1. KAlTe2 (C2/c, monoclinic): HSE06 average volume per atom 36.3 Å3/atom
2. InAlTe2 (I4/mcm): r2SCAN+rVV10 average volume per atom 30.3 Å3/atom
3. Cd3C2O5(CO3)2 (C2, monoclinic): r2SCAN average volume per atom 11.6 Å3/atom
4. Sr3MoO6 (P-1, triclinic): r2SCAN average volume per atom 14.7 Å3/atom
5. LiCa10La (P4/mmm, tetragonal): r2SCAN average volume per atom 41.0 Å3/atom
6. SrCuN (Pnma, orthorhombic): r2SCAN average volume per atom 17.7 Å3/atom [experiment: volume = 17.92 Å³/atom (diffraction)]
7. Li2HgO2 (I4/mmm, tetragonal): r2SCAN average volume per atom 14.0 Å3/atom
8. LiAlS2 (P-4m2): HSEsol average volume per atom 19.1 Å3/atom
9. RaBaPo2Te2 (C2, monoclinic): r2SCAN+rVV10 average volume per atom 41.5 Å3/atom
10. Li3CrCl6 (C2/m, monoclinic): r2SCAN+U average volume per atom 20.0 Å3/atom
11. CrV2O6 (Pc, monoclinic): r2SCAN average volume per atom 9.9 Å3/atom
12. CdS (I41md): PBE average volume per atom 21.1 Å3/atom [experiment: CdS (F-43m): volume = 24.81 Å³/atom (diffraction)]
13. Eu2MgSiO6 (Fm-3m, cubic): PBE average volume per atom 10.8 Å3/atom
14. Ba2LaTaO6 (I4/m, tetragonal): r2SCAN average volume per atom 16.2 Å3/atom
15. CuO (Cccm, orthorhombic): r2SCAN average volume per atom 9.8 Å3/atom [experiment: CuO (C2/c): volume = 9.85 Å³/atom (diffraction)]
16. LiMgRhSi (F-43m, cubic): r2SCAN average volume per atom 13.6 Å3/atom
17. Pr2Cr2Si4C (Cmmm, orthorhombic): PBE average volume per atom 16.5 Å3/atom
18. K2Pt3O8 (R-3m), no spin: r2SCAN+rVV10 average volume per atom 14.9 Å3/atom
19. W2CuAl2 (I4/mmm): r2SCAN average volume per atom 14.7 Å3/atom
20. NbPt3 (Pmmn, orthorhombic): r2SCAN average volume per atom 15.6 Å3/atom [experiment: NbPt3 (P21/m): volume = 15.35 Å³/atom (diffraction)]
21. LiCrVF6 (P-31c, trigonal): r2SCAN average volume per atom 10.6 Å3/atom
22. HfNiB4 (Cmmm, orthorhombic): r2SCAN average volume per atom 8.7 Å3/atom
23. CeAu2Cd (Fm-3m, cubic): r2SCAN average volume per atom 22.5 Å3/atom
24. HgSO4 (C2): r2SCANh average volume per atom 15.5 Å3/atom [experiment: HgSO4 (Pmn21): volume = 12.65 Å³/atom (diffraction)]
25. Rb2CuCl3 (Pnma): HSEsol average volume per atom 27.8 Å3/atom
26. LiN (I-4m2, tetragonal): r2SCAN average volume per atom 9.6 Å3/atom
27. CsTaWO6 (Ima2): r2SCAN average volume per atom 15.7 Å3/atom
28. Ba4CuO5 (P21/m): r2SCAN average volume per atom 19.4 Å3/atom
29. LiCrSe2 (P-3m1, trigonal): r2SCAN+rVV10 average volume per atom 18.2 Å3/atom
30. Li7Sn (R-3m): PBE average volume per atom 18.8 Å3/atom
31. LiScTe2 (P-3m1, trigonal): r2SCAN+rVV10 average volume per atom 25.5 Å3/atom
32. CuGaGeTe4 (I-4, tetragonal): r2SCAN+rVV10 average volume per atom 28.9 Å3/atom